formula & space group & functional & average volume per atom [Å³ per atom] & observed \\
\hline
ordered Ga$_{0.75}$Al$_{0.25}$Sb & P$\bar{4}$3m, cubic & r2SCAN+rVV10 & 28.6 & - \\
2H-MoSe$_2$ & P6$_3$/mmc, hexagonal & r2SCAN+rVV10 & 20.6 & - \\
InPd$_2$Sr & P6$_3$/mmc, hexagonal & r²SCAN & 23.7 & - \\
Ni$_7$Zr$_2$ & C2/m, monoclinic & r²SCAN & 12.6 & volume 12.76 Å³/atom (diffraction) \\